LAK gives an In-on-Rh substitution (In_{Rh}) in RhPtO₄ (Cmmm, #65) (on 1 of 4 sublattice sites) an electronic density of states near the Fermi level (within about 0.4 eV) of 0.465 states/eV per atom.
DFT-r2SCAN predicts that a neutral vacant Sn site (Va_{Sn}) in ordered Sn₀.₂₅Si₀.₇₅ (R3m, #160) (28-atom simulation cell, Sn-rich chemical potentials) (remark: doubtful: it includes the strain energy of another functional's geometry) has a formation enthalpy of 2.69 eV.
HSE03 predicts that a Sc-on-Ti substitution (Sc_{Ti}) in TiSiC₂ (P6₃mc, #186) (on 1 of 8 sublattice sites) has a calculated largest spacing between adjacent energy levels near the Fermi level of 1.434 eV, a calculated gap between the highest occupied and lowest unoccupied levels of 0.000 eV, a total spin moment ms of the cell of 1 μ_B and a maximum atom-resolved spin moment of 0.129 μ_B.
DFT-r2SCAN gives neutral interstitial Sb (Sbᵢ) in Ga₃AlAs₃Sb (Pm, #6) (supercell size: 32 atoms, reference: pure elements) (remark: doubtful: it includes the strain energy of another functional's geometry) a formation enthalpy of 3.68 eV.
DFT (LDA) gives the (11-20) surface of NiAs-type TiAs (P63/mmc) (7.2 Å film) an electronic density of states near the Fermi level (within about 0.4 eV) of 0.765 states/eV per atom.
PBE+D3(BJ) predicts that an ultrathin sheet of CdI2-type PtSe₂ (number of layers: 1) has a valence band maximum below the vacuum level of 5.65 eV.
DFT-r2SCAN gives V (Im-3m) a volume per atom of 13.3 Å³ per atom. Experimentally, V (Im-3m) has a volume of 13.86 Å³/atom (diffraction).
DFT-PBE predicts that SnPbSi₂Ge₄ (Pm, #6) has a mean nearest-neighbour (NN) distance of silicon for a coordination number of 4 of 2.503 angstrom and a mean nearest-neighbour (NN) distance of lead for a coordination number of 4 of 2.695 angstrom.